Calculated properties

According to PBEsol, the (010) face of Hf3WC4 [C2/m, No. 12] (slab thickness = 4.8 Å) has a DOS near EF (about ±0.2 eV) of 0.431 states/eV per atom.
According to HSE06, Cu3VSSe3 [R3m, No. 160] has a calculated energy band gap of 1.77 eV.
According to PBEsol, Nb5Mo [C2/m, No. 12] has a lattice constant a of 7.953 Å, a length of lattice vector b of 4.575 Å, a c of 5.629 Å, a crystal density of 9.089 g cm⁻³, a mean nearest-neighbour distance of 2.791 Å and a mean separation ⟨d⟩ between molybdenum and its 8 closest neighbors of 2.802 Å.
At the PBEsol level, Fe2Co [P-3m1, No. 164] shows a lattice constant a of 3.960 Å and a c of 2.438 Å.
According to PBEsol, Al substituting for W in tetragonal WO3 [P4/ncc] (1 in 8) (remark: doubtful: the cell isn't fully relaxed) has a total magnetization of the cell of 3 μB and a max. atomic spin moment ms of 0.804 μB.
According to r2SCAN, LiInSi2O6 [C2/c, No. 15] has a lattice constant a of 9.811 Å, a length of lattice vector b of 9.103 Å and a c of 5.393 Å. As measured, LiInSi2O6 (C2/c) has a = 9.807, b = 9.055, c = 5.383 Å (powder, 295 K, X-ray diffraction, on the paper's own axes).
According to PBEsol, BaAuSn [P-6m2] has a lattice constant a of 4.858 Å, a c of 4.321 Å, a crystal density of 8.518 g cm⁻³, a mean nearest-neighbour distance of 3.050 Å and a shortest interatomic contact of 2.805 Å.
According to r2SCAN, a neutral hydrogen interstitial (H_{i}) in Ag5Cu6Al [Cm, No. 8] (periodic cell with 36 atoms) has a DOS near EF (about ±0.4 eV) of 0.255 states/eV per atom.
At the r2SCAN level, a neutral O interstitial in Ba3Bi4O12 [Im-3] (38-atom cell, from the pure elements) (remark: doubtful: it includes the strain energy of another functional's geometry) shows an E_f of 1.49 eV.
At the SOGGA level, a neutral native platinum interstitial (Pt_{i}) in SrPt4ZnSb [P-1, No. 2] (42-atom supercell, referenced to the pure elements) (remark: doubtful: it includes the strain energy of another functional's geometry) shows an E_f of 2.06 eV.
According to r2SCAN, a neutral vacant antimony site (Va_{Sb}) (site 4 of 4) in ordered InP0.125As0.375Sb0.5 [Pm, No. 6] (32-atom supercell, referenced to the pure elements) has an E_f of 2.53 eV.
At the HSE06 level, the (001) face of Pt5Ag6 [C2/m, No. 12] (slab thickness = 13.3 Å) shows a DOS near EF (about ±0.2 eV) of 0.401 states/eV per atom.